Computed values

| compound | symmetry | system | measured | functional | remark | result |
|---|---|---|---|---|---|---|
| Al4N3P | P3m1 | (11-20)-oriented surface, 4.9 Å slab | - | GGA-PBEsol | - | surface energy per unit area 1.34 J/m^2 |
| WMoS4 | Pmma | In-on-Mo substitution, 1 out of 4 | - | PET-OMat-S+D3(BJ) (machine-learned potential) | - | substitution energy 4.87 eV |
| Cd5SeTe4 | R3m | (11-20)-oriented surface, 4.5 Å slab | - | PET-OMat-S+D3(BJ) (machine-learned potential) | - | surface energy per unit area 0.32 J/m^2 |
| Ba5Si3 | P4/ncc | - | a = 8.436, c = 16.535 Å (diffraction) | r²SCAN | - | lattice parameter along the a axis 8.523 angstrom; cell parameter along the c axis 16.54 angstrom |
| Ni3Fe4Pd2Co3 | P321 | - | - | WC | - | magnetization M 1.55 μB per atom |
| zinc blende InP | F-43m | (110)-oriented surface, 6.2 Å slab | bulk InP (sphalerite, F-43m): band gap 1.35 eV (at Γ) | PBE0@PBE | - | calculated VBM–CBM gap 1.80 eV |
| baddeleyite-type HfO2 | - | - | - | GGA-PBE | - | shortest interatomic contact 2.054 angstrom |
| Zn2SSe | P3m1 | - | - | GGA-PBEsol | - | lattice parameter along the a axis 3.881 angstrom; cell parameter along the c axis 19.07 angstrom |
| Sc2InGaO6 | R3 | Sn substituting for Ga, 1 in 4 | - | GGA-PBEsol | - | calculated width of the largest electronic gap close to EF 2.940 eV; calculated ε(lowest unoccupied) − ε(highest occupied) 0.000 eV |
| La2GaAlO6 | I4/m | (100)-oriented surface, 8.1 Å slab | - | revPBE+D3(BJ) | doubtful: it includes the strain energy of another functional's geometry | surface energy per unit area 1.65 J/m^2 |
| In4AlAs5 | R3m | (11-20)-oriented surface, 4.3 Å slab | - | GGA-PBE | - | calculated VBM–CBM gap 1.60 eV |
| Ni3Sn2Sb2 | C2/m | (001)-oriented surface, 5.2 Å slab | - | GGA-PBE | - | density of states within about 0.2 eV of the Fermi energy 0.613 states/eV per atom |